## Co3P2O8 (P4332)
a learned potential, on a structure that the potential relaxed and DFT didn't results
MLIP-relaxed volume (no DFT relaxation): 9.86 Å³/atom
E_f (MLIP energy and geometry, not DFT-relaxed): -2.026 eV atom⁻¹
ΔE_MLIP vs. competing phases (MLIP-relaxed, not DFT-relaxed): 57 meV/atom
lab value: Co3P2O8 (P21/c): volume 11.17 Å³/atom (diffraction)

## TiY₂SrO₆ (P2₁)
a learned potential, on a structure that the potential relaxed and DFT didn't results
MLIP-relaxed volume (no DFT relaxation): 14.42 Å³/atom
E_f (MLIP energy and geometry, not DFT-relaxed): -3.637 eV atom⁻¹
ΔE_MLIP vs. competing phases (MLIP-relaxed, not DFT-relaxed): 94 meV/atom